spinel Y₂CdS₄, -1.5% equibiaxial strain in (001) by PET-OMat-S (machine-learned potential) → volume 25.4 Å³ per atom
ordered Ta₀.₈Nb₀.₂C (R3̄m, no. 166) by PBE → volume 11.2 Å³ per atom
ordered Ge₁.₅Si₁.₅N₄ (P6̄, no. 174), +3% equibiaxial strain in (0001) by PBEsol → volume 11.9 Å³ per atom
CdZn₃Se₃Te (Pmm2, no. 25) by PET-OMAD-S+D3(BJ) (machine-learned potential) → volume 24.3 Å³ per atom
tetragonal SrTiO₃, uniaxially strained by +3% along [001] by PET-OMat-S (machine-learned potential) → volume 12.4 Å³ per atom [measured: unstrained SrTiO3 (I4/mcm): volume = 11.84 Å³/atom (diffraction)]
LiSbS₂ (I4₁/amd, no. 141) by MACE-MPA-0 (machine-learned potential) → volume 20.4 Å³ per atom
Pb2B2O5 (P-1) by MACE-MPA-0 (machine-learned potential) → volume 15.2 Å³ per atom
Zn₃SSeTe (P3m1, no. 156), +1.5% equibiaxial strain in (0001) by PBE+D3(BJ) → volume 23.7 Å³ per atom